Formula; Symmetry; Case; lab value; Theory; Remark; Result
Al8P4SbAs3; R3m; -; -; PET-MAD-S 1.6 (machine-learned potential); -; "Voigt–Reuss–Hill shear modulus 40.52 GPa; modulus of elasticity (Hill average) 101.7 GPa; elastic tensor component C11 130.5 GPa; elastic tensor component C12 41.88 GPa; elastic tensor component C13 34.01 GPa; elastic tensor component C33 141.1 GPa"
MoNbSe4; #187; -; -; DFT-LDA; -; density of states N(E) averaged over approximately EF ± 0.4 eV 0.400 states/eV per atom
BiSb2ScSe3Te3; #6; atomically thin sheet, 1 layer; -; PBE+D3(BJ); -; "average nearest-neighbor distance 2.813 Å; separation of the outermost nuclei along the surface normal 7.250 Å; a-axis length 4.088 Å; lattice parameter b 7.144 Å"
(0 1 0) ordered Hf0.5Zr0.5Si surface; #11; 7.6 Å film; -; PET-OMat-S (machine-learned potential); -; surface energy 1.8 J m⁻²
ordered Sn0.125Ge0.125Si0.75; #160; neutral tin vacancy, 32-atom cell; -; DFT (PBE); doubtful: the moment doesn't fit the electron count, so bands are partly filled on this k-mesh; "net magnetic moment of the simulation cell (spin only) 0.518 μB; max. atomic spin moment ms 0.046 μB"
In2Ga2AlP5; Cm; neutral P vacancy (site 5 of 5), 30-atom cell, from the pure elements; -; SevenNet-0 (machine-learned potential); -; ΔEf 2.3 eV
AuCo; #123; -; -; DFT (PBE); -; "isotropic Poisson ratio (VRH) 0.350; longitudinal wave speed cL in a polycrystal 3.969 km s⁻¹; polycrystalline transverse sound velocity 1.908 km s⁻¹; Debye temperature ΘD from the average sound velocity 261.3 K"
CuPt-ordered In0.5Al0.5P; #160; -; In0.5Al0.5P (zincblende random alloy, F-43m): smallest direct gap = 2.6 eV (film, low-temperature optical absorption); r2SCAN meta-GGA; -; "theoretical largest spacing between adjacent energy levels near the Fermi level 1.676 eV; theoretical ε(lowest unoccupied) − ε(highest occupied) 1.676 eV"
(1 0 0) CaCo2P2 surface; #139; 7.6 Å film; -; DFT (PBEsol); -; "average nearest-neighbor distance 2.264 Å; z_max − z_min of the slab's atomic positions 6.243 Å; shortest interatomic distance 2.090 Å"
cristobalite O2Si; #92; neutral silicon vacancy, 24-atom cell; -; DFT (PBEsol); -; "average nearest-neighbor outward relaxation at the defect site -0.235 Å; greatest distance moved by any host atom 0.569 Å"
CNb2O; #44; neutral niobium vacancy (next to 4 C and 2 O), 36-atom cell, from the pure elements; -; MACE-MPA-0 (machine-learned potential); -; ΔEf 1.7 eV
ZrSnS4; P2/m; -; -; r2SCAN+D3(BJ); doubtful: the gap is so narrow that the bands may be inverted; me* 0.42 m_0
(0 0 1) Al2Ga2GeO8 surface; #12; 15.2 Å film; -; SevenNet-l3i5 (machine-learned potential); -; surface energy 1.2 J m⁻²
(1 0 0) HfO6RuSr2 surface; #87; 8.4 Å film; -; MACE-MPA-0 (machine-learned potential); -; surface energy 1.2 J m⁻²
InMg; -; (110) slab, about 9 Å thick ({100} on the underlying cubic axes), with Al for the outermost In; -; DFT (PBEsol); -; WF 4.0 eV
C2SiW; #156; neutral antisite carbon on the tungsten sublattice (site 2 of 2), 32-atom cell; -; vdW-DF-cx; -; density of states N(E) averaged over approximately EF ± 0.4 eV 0.300 states/eV per atom
PbSe; #63; atomically thin sheet, 4 layers; bulk PbSe (rocksalt, Fm-3m): smallest direct gap = 0.29 eV (300 K); HSE06@PBE; -; theoretical minimum direct band gap 1.359 eV
(10-10) Co2NiSi6 surface; #164; 9.8 Å film; -; DFT-LDA; -; density of states N(E) averaged over approximately EF ± 0.2 eV 0.381 states/eV per atom
TaNbS8; P422; Se substituting for S, 12.5% Se; -; DFT-LDA; -; density of states N(E) averaged over approximately EF ± 0.4 eV 0.252 states/eV per atom
S6Sn2Ti; #12; -; -; r2SCAN meta-GGA; -; directional harmonic mean hole mass ⟨1/mh*⟩⁻¹ 0.680 m_0
Al2H3O9P3; #176; substitutional chlorine on the oxygen site (2-fold site), 1 in 18; -; RPBE; -; "net magnetic moment of the simulation cell (spin only) 1 μB; max. atomic spin moment ms 0.282 μB"
GaSe; -; sheet; -; PBE+D3(BJ); -; ionisation energy 5.6 eV
(0 1 0) GeSiW surface; #59; 4.0 Å film; -; r2SCAN meta-GGA; doubtful: it includes the strain energy of another functional's geometry; surface energy 2.0 J m⁻²
ordered HfNI0.5Br0.5; -; substitutional sulfur on the bromine site in a sheet, 1 in 4; -; DFT (PBE); doubtful; WF 6.4 eV